optB86b-vdW gives CuDyGe (P63mc) a lattice parameter a of 4.235 angstrom and a length of lattice vector c of 7.155 angstrom. In experiments on it, a = 4.231, c = 7.179 Å (polycrystal, 300 K, powder XRD).
HSEsol predicts that OU (Fm-3m) has a lattice parameter a of 4.839 angstrom. Experiment gives OU (Fm-3m) a = 4.92 Å (NaCl type, 298 K).
PBE predicts that HI3O9Sr (P21/c) has a lattice parameter a of 7.222 angstrom, a cell parameter along the b axis of 16.572 angstrom, a length of lattice vector c of 7.536 angstrom and a β of 92.29 °.
optB86b-vdW gives cubic ITl a lattice parameter a of 4.193 angstrom. When it is measured, a = 4.2 Å (CsCl type, 298 K).
PBE0 predicts that rocksalt SrTe has a lattice parameter a of 6.698 angstrom. When SrTe (Fm-3m) is measured, a = 6.65 Å (rock salt).
r2SCAN+D4 predicts that InP2Se6Tl (P-1) has a lattice parameter a of 6.487 angstrom, a cell parameter along the b axis of 7.644 angstrom, a length of lattice vector c of 12.263 angstrom, a unit cell angle ∠(b, c) of 100.79 °, a β of 93.48 ° and a unit-cell parameter γ of 113.07 °.
B3LYP predicts that SbO2 (Pna21) has a lattice parameter a of 5.544 angstrom, a cell parameter along the b axis of 4.906 angstrom and a length of lattice vector c of 11.965 angstrom. In experiments on SbO2 (Pna21), a = 5.444, b = 4.809, c = 11.769 Å (cervantite (orthorhombic), 300 K, powder XRD full-profile refinement, on the paper's own axes).
r2SCAN0 gives CCs2O3 (P21/c) a lattice parameter a of 6.081 angstrom, a cell parameter along the b axis of 10.056 angstrom, a length of lattice vector c of 8.292 angstrom and a β of 97.07 °.